When Co₇Ti (Fm3̄m, #225) (lattice fixed to that of TiRh₇) is calculated with PBEsol+SOC (remark: doubtful), the density of states N(E) averaged over approximately EF ± 0.2 eV is 1.341 states/eV per atom, the maximum site-projected spin moment is 1.979 μ_B and the maximum on-site orbital magnetic moment (absolute value) is 0.115 μ_B.
When Fe2Rh (Fd-3m) is calculated with HISS (remark: doubtful), the minimum optical phonon frequency ω_min at the Γ point (imaginary modes negative) is 61.40 cm^-1.
When ilmenite TiNiO₃ (R3̄, #148) (-1% strain applied along the [0001] axis) is calculated with PBEsol+U (remark: not the ground state), the maximum site-projected spin moment is 1.786 μ_B. As measured, unstrained TiNiO3 (R-3) has an ordered moment of 2.25 μB (powder, for Ni, neutron diffraction).
We ran PET-OMAD-S (machine-learned potential) on Cu4As (I4/m) (+2.4% uniaxial strain along [110]) and found that its mean atomic volume is 12.4 Å^3/atom.
We ran LAK on AlInHf₄ (P6̄m2, #187) and found that its mean atomic volume is 21.5 Å^3/atom.
We ran HSE on TiZnN₂ (P3m1, #156) and found that its calculated band gap is 2.11 eV.
We ran AM05 on CoNi (Pm3̄m, #221) and found that its total magnetic moment per atom is 1.13 Bohr magnetons per atom. Experimentally, Co0.5Ni0.5 (alloy, fcc, Fm-3m) has a saturation moment per atom of 1.173 μB (298 K).
When Al₂InSc₂N₅ (R3m, #160) is calculated with GGA-PBEsol, the low-frequency dielectric constant is 36.4.
When CaInScSe₃ (Cmcm, #63) is calculated with HSE (remark: without LO-TO splitting), the highest-frequency Γ mode without LO–TO splitting is 290 cm^-1.
We ran GGA-PBEsol on HfGe₂ (Cmcm, #63) (+1% strain applied along the [001] axis) and found that its mean atomic volume is 17.5 Å^3/atom. Experimentally, unstrained HfGe2 (Cmcm) has a volume of 18.03 Å³/atom (diffraction).
We ran HISS on CdLiKO₂ (C2/m, #12) and found that its calculated Eg^dir is 3.351 eV.
When Al₂WTi₃ (P4/mmm, #123) is calculated with PET-MAD-S 1.6 (machine-learned potential), the formation energy per atom is -0.30 eV per atom.